{"formula": "Ti3NiSi4", "sg": "Pm", "case": "at 7.5 GPa", "xc": "DFT-PBEsol", "average volume per atom [Å^3/atom]": 13.1}
{"formula": "Cd3PbS3Se", "sg": "P3m1", "xc": "PET-MAD-S 1.6 (machine-learned potential)", "average volume per atom [Å^3/atom]": 28.4}
{"formula": "CrFe3O6", "sg": "R3, rhombohedral", "case": "(0001) biaxial strain, ε = -1%", "xc": "rigid-ion Morse (force field)", "average volume per atom [Å^3/atom]": 9.5}
{"formula": "calcite-type AlBO3", "case": "(0001) biaxial strain, ε = -1.5%", "xc": "DFT-PBEsol", "average volume per atom [Å^3/atom]": 7.8, "experiment": "unstrained AlBO3 (R-3c): volume = 7.91 Å³/atom (diffraction)"}
{"formula": "wurtzite GaN", "sg": "P63mc, hexagonal", "xc": "PBE+D3(BJ)", "average volume per atom [Å^3/atom]": 11.7, "experiment": "volume = 11.52 Å³/atom (diffraction)"}
{"formula": "AlRhCo2", "sg": "R-3m", "xc": "MACE-MPA-0 (machine-learned potential)", "average volume per atom [Å^3/atom]": 12.5}
{"formula": "TaGe2Sb", "sg": "R3m, rhombohedral", "xc": "r²SCAN+rVV10", "average volume per atom [Å^3/atom]": 20.6}
{"formula": "ordered Si2.5Ge0.5N4", "sg": "Pm, monoclinic", "case": "(001) biaxial strain, ε = +3%", "xc": "PET-OMat-S (machine-learned potential)", "average volume per atom [Å^3/atom]": 11.4}
{"formula": "Sn5STe4", "sg": "I4/mmm", "xc": "DFT-PBE", "average volume per atom [Å^3/atom]": 31.4}
{"formula": "CdI2-type MgBr2", "xc": "PBE+D3(BJ)", "average volume per atom [Å^3/atom]": 26.3}
{"formula": "Ga5AlN6", "sg": "R3, rhombohedral", "xc": "TPSS", "average volume per atom [Å^3/atom]": 11.4}
{"formula": "TaS2", "sg": "R-3m, rhombohedral", "xc": "vdW-DF2", "average volume per atom [Å^3/atom]": 21.8, "experiment": "TaS2 (Fmm2): volume = 35.06 Å³/atom (diffraction)"}
{"formula": "monoclinic ZrO2", "sg": "P21/c", "xc": "DFT-PBEsol", "average volume per atom [Å^3/atom]": 11.6, "experiment": "volume = 11.74 Å³/atom (diffraction)"}
{"formula": "fcc Fe", "sg": "Fm-3m", "xc": "PET-OMat-S (machine-learned potential)", "remark": "not the ground state", "average volume per atom [Å^3/atom]": 10.3, "experiment": "volume = 11.58 Å³/atom (diffraction)"}
{"formula": "Tb3Al", "sg": "Pm-3m, cubic", "case": "uniaxial strain ε = +2% along [111]", "xc": "DFT-PBE", "average volume per atom [Å^3/atom]": 27.0}
{"formula": "SrGa2HfO6", "sg": "Imm2", "xc": "DFT (r2SCAN)", "average volume per atom [Å^3/atom]": 11.2}
{"formula": "ordered Hf0.5Zr0.5C", "sg": "R-3m, rhombohedral", "case": "(0001) biaxial strain, ε = -1%", "xc": "DFT-PBE", "average volume per atom [Å^3/atom]": 12.5}
{"formula": "HfNb3C4", "sg": "P-43m, cubic", "xc": "DFT-PBE", "average volume per atom [Å^3/atom]": 14.5}
{"formula": "Cd2ZnTe3", "sg": "Cmc21", "case": "+1% biaxial strain in the (010) plane", "xc": "DFT-PBE", "average volume per atom [Å^3/atom]": 34.7}
{"formula": "Cd2AsCl", "sg": "R-3m, rhombohedral", "xc": "PET-OMat-S (machine-learned potential)", "average volume per atom [Å^3/atom]": 24.7}
{"formula": "ordered In1.5Ga0.5O3", "sg": "R3, rhombohedral", "xc": "PET-OMat-S (machine-learned potential)", "average volume per atom [Å^3/atom]": 12.4}
{"formula": "AgNiAsCl", "sg": "R3m, rhombohedral", "xc": "PET-MAD-S 1.6 (machine-learned potential)", "average volume per atom [Å^3/atom]": 18.1}
{"formula": "wurtzite GaP", "sg": "P63mc, hexagonal", "case": "(0001) biaxial strain, ε = -1.5%", "xc": "DFT-PBE", "average volume per atom [Å^3/atom]": 20.4, "experiment": "unstrained GaP (F-43m): volume = 20.24 Å³/atom (diffraction)"}
{"formula": "fcc Ti", "xc": "DFT-PBEsol", "average volume per atom [Å^3/atom]": 16.6, "experiment": "Ti (P63/mmc): volume = 17.64 Å³/atom (diffraction)"}
{"formula": "Zn2SSe", "sg": "R3m", "case": "at 2 GPa", "xc": "Stillinger-Weber (force field)", "average volume per atom [Å^3/atom]": 20.9}
{"formula": "K2TaNbO6", "sg": "P4/mmm, tetragonal", "case": "(110) biaxial strain, ε = +1%", "xc": "PET-MAD-S 1.6 (machine-learned potential)", "average volume per atom [Å^3/atom]": 13.0}
{"formula": "rhombohedral Ca3SiO5", "sg": "R3m", "xc": "DFT-PBE", "average volume per atom [Å^3/atom]": 14.0, "experiment": "volume = 13.10 Å³/atom (diffraction)"}
{"formula": "BaTiS3", "sg": "P4mm, tetragonal", "xc": "DFT-PBEsol", "average volume per atom [Å^3/atom]": 21.7, "experiment": "BaTiS3 (P63/mmc): volume = 22.92 Å³/atom (diffraction)"}
{"formula": "Sn", "sg": "Pm-3m, cubic", "xc": "DFT-PBEsol", "average volume per atom [Å^3/atom]": 27.7, "experiment": "Sn (I41/amd): volume = 27.06 Å³/atom (298 K, diffraction)"}
{"formula": "GaAl2B3N6", "sg": "Cm", "case": "+0.75% uniaxial strain along [010]", "xc": "PBE+D3(BJ)", "average volume per atom [Å^3/atom]": 8.9}
{"formula": "Ge3Si5", "sg": "Pm", "xc": "SevenNet-l3i5 (machine-learned potential)", "average volume per atom [Å^3/atom]": 21.5}
{"formula": "InGaAl2Se6", "sg": "R3, rhombohedral", "xc": "DFT-PBE", "average volume per atom [Å^3/atom]": 22.7}